First-principles data

At the HSE06 level, VFe4AlSi2 (R-3m) (-0.75% biaxial strain in the (10-10) plane) shows a theoretical min. direct gap of 1.710 eV, a strain energy per atom of 2.306 meV per atom and an avg. in-plane stress (+ = tension) of -4.689 GPa.
At the r2SCANh+SOC level, Pb3CdS2Se2 (R3m) shows a theoretical min. direct gap of 0.987 eV.
According to HSE06, BaO2 (Cmcm) has a theoretical min. direct gap of 4.327 eV.
According to HSE06, CsRbZnTe (F-43m, no. 216) has a theoretical min. direct gap of 2.593 eV.
According to r2SCANh, CdAl2GeN4 (I-42m, no. 121) has a theoretical min. direct gap of 3.320 eV.
At the HSE06 level, chalcopyrite CuBSe2 (+3% uniaxial deformation along [110], cell otherwise fixed) shows a theoretical min. direct gap of 2.403 eV.
According to DD-r2SCANH, K2Ca2BiAs (P4mm, no. 99) has a theoretical min. direct gap of 2.237 eV.
At the revPBE0 level, Ti2Sn3S7Se3 (P3m1, no. 156) ([11-20] axis strained uniaxially by -0.75%) (remark: doubtful: the cells may differ in a second way, such as a distortion that only some of them made, so their differences needn't come from the stated change) shows a theoretical min. direct gap of 1.607 eV.
According to r2SCAN, zircon-type LuVO4 (I41/amd, no. 141) ([110] axis strained uniaxially by -1%) has a theoretical min. direct gap of 3.321 eV. In the lab, unstrained LuVO4 (I41/amd) shows a band gap of 3.76 eV (optical absorption).
According to r2SCAN+D3(BJ), Li4NI (P4/nmm, no. 129) has a theoretical min. direct gap of 0.839 eV.
According to r2SCAN, GaAlB2As4 (Cm, no. 8) has a theoretical min. direct gap of 1.047 eV.
According to HSE06, LiSr2AgO4 (P4/mmm) has a theoretical min. direct gap of 2.442 eV.